DFT results

r2SCAN+D4 gives Cu2ZnSiS2Se2 in Fmm2 (-3% biaxial strain in the (001) plane, other dimensions held) a theoretical minimum vertical band gap of 1.515 eV.
HISS gives Ga3InP4 in R3m (same cell size and shape as InGa3As4) a theoretical minimum vertical band gap of 1.587 eV.
HSE06 hybrid DFT gives ScGaAlN3 in I4mm (+3% biaxial strain in the (110) plane) a theoretical minimum vertical band gap of 2.033 eV, an E_strained − E_unstrained of 20.26 meV atom⁻¹ and an average of the two in-plane principal stresses (tension taken as positive) of 10.30 GPa.
HISS predicts that B-tantala (-1.5% (001) biaxial strain, out-of-plane dimension fixed) has a theoretical minimum vertical band gap of 5.884 eV. Experiment gives unstrained Ta2O5 (Amm2) a band gap of 4.0 eV (powder, diffuse reflectance).
HSEsol predicts that 15R-ZnS in R3m (+4.5% biaxial strain in the (0001) plane, other dimensions held) (remark: doubtful: a label or description may not fit the structure that was computed) has a theoretical minimum vertical band gap of 2.811 eV. As measured, unstrained ZnS (β, zincblende, F-43m) has a band gap of 3.84 eV.
HSEsol predicts that Ca4SSe3 in P4/mmm has a theoretical minimum vertical band gap of 2.991 eV.
HSE06 hybrid DFT gives Na4H3F in I4/mmm a theoretical minimum vertical band gap of 5.960 eV and a hole conductivity effective mass (directional harmonic mean) of 1.392 mₑ.
DSH predicts that GaIn3ScN5 in R3m has a theoretical minimum vertical band gap of 1.471 eV.
HSE06 hybrid DFT gives NiSrSeO6 in P312 a theoretical minimum vertical band gap of 3.254 eV, a Hill shear modulus of 63.62 GPa, a Young's modulus (Voigt–Reuss–Hill average) of 162.9 GPa, a C11 of 275.3 GPa, a C12 of 101.1 GPa and a C13 of 62.12 GPa.
HSE06 hybrid DFT gives Nb2Mg3O8 in C2/m ([001] axis strained by -4.5%, remaining dimensions unchanged) a theoretical minimum vertical band gap of 6.208 eV, an E_strained − E_unstrained of 14.82 meV atom⁻¹ and an axial stress under uniaxial loading (tensile positive) of -9.142 GPa.
r2SCAN0 gives Zn2SeTe in R3m (+3% biaxial strain in the (0001) plane, other dimensions held) a theoretical minimum vertical band gap of 2.371 eV. In the lab, unstrained ZnSe0.5Te0.5 (alloy, F-43m) shows a band gap of 2.3 eV.
HSE06 hybrid DFT predicts that Zn2Hg3Te5 in I-4m2 has a theoretical minimum vertical band gap of 0.680 eV.
HISS+SOC predicts that NaCl-type radium sulfide has a theoretical minimum vertical band gap of 3.452 eV.
rSCAN predicts that NaTlTeBr4Cl2 in C2 (same cell size and shape as KNaTeBr4Cl2) has a theoretical minimum vertical band gap of 2.745 eV.
TPSS gives AlGa2ScN4 in Pmm2 (ε_[100] = +2%, uniaxial) a theoretical minimum vertical band gap of 2.714 eV.
MVS gives CN2OS2 in P212121 (P = 4 GPa) a theoretical minimum vertical band gap of 2.558 eV.